First-principles data

## ordered PtGe₀.₅Sn₀.₅ (space group Pmmn)
GGA-PBEsol results
volume: 18.4 Å³/atom

## L12 Fe3Ga (space group Pm-3m)
HSE results
volume: 13.0 Å³/atom
lab value: volume = 12.45 Å³/atom (diffraction)

## PuRuB₄ (space group Cmmm)
GGA-PBEsol results
remark: not the ground state
volume: 9.9 Å³/atom

## LaTiSb₂ (space group P4/nmm)
r2SCAN+SOC results
volume: 26.7 Å³/atom

## SrCoRuGe₂ (space group I4̄m2)
PET-OMat-S (machine-learned potential) results
volume: 18.9 Å³/atom

## ordered In₀.₅Al₀.₅P (space group I4̄2d)
r²SCAN results
volume: 22.9 Å³/atom

## YMoO₃ (space group Pnma)
HSE results
remark: not the ground state
volume: 12.2 Å³/atom

## orthorhombic Cu₂ZnSiS₄
HSE results
volume: 18.3 Å³/atom
lab value: volume = 18.26 Å³/atom (296 K, diffraction)

## ordered Sn₀.₂Ge₀.₈S₀.₂Te₀.₁Se₀.₇ (space group Pm)
GGA-PBEsol results
volume: 22.7 Å³/atom

## Sn₄BiAsP (space group P2₁/m)
r²SCAN results
volume: 26.6 Å³/atom

## AgPd₅InSb (space group I4mm)
MS-PBEl results
volume: 16.5 Å³/atom

## RbLiZnSe₂ (space group I4̄m2)
GGA-PBEsol results
volume: 23.6 Å³/atom

## NbVB₂ (space group Pm)
PET-MAD-S 1.6 (machine-learned potential) results
volume: 10.3 Å³/atom

## Co5PtAl2 (space group Amm2)
EAM (force field) results
volume: 12.5 Å³/atom

## Cu₆BiSbSe₈ (space group Amm2)
r²SCAN results
volume: 23.2 Å³/atom

## Ba₂SrAg (space group R3m)
r²SCAN results
volume: 52.9 Å³/atom

## YbAgBi (space group P63mc)
r²SCAN results
volume: 26.1 Å³/atom

## Rh2InSn (space group I4/mmm)
SCAN+rVV10 results
volume: 16.4 Å³/atom

## InSb2O4Cl (space group P4/mmm)
GGA-PBEsol results
volume: 14.8 Å³/atom

## MnFe7 (space group Cmmm)
r²SCAN results
remark: doubtful
volume: 12.2 Å³/atom

## Rb₅AgO₂S (space group P4/mmm)
GGA-PBEsol results
volume: 31.0 Å³/atom

## MoCoGe (space group Pnma)
GGA-PBEsol results
volume: 13.0 Å³/atom

## CdAl₄AsP₃S (space group Pm)
PET-OMAD-S (machine-learned potential) results
volume: 21.6 Å³/atom

## MgZrPd2 (space group Fm-3m)
r²SCAN results
volume: 17.3 Å³/atom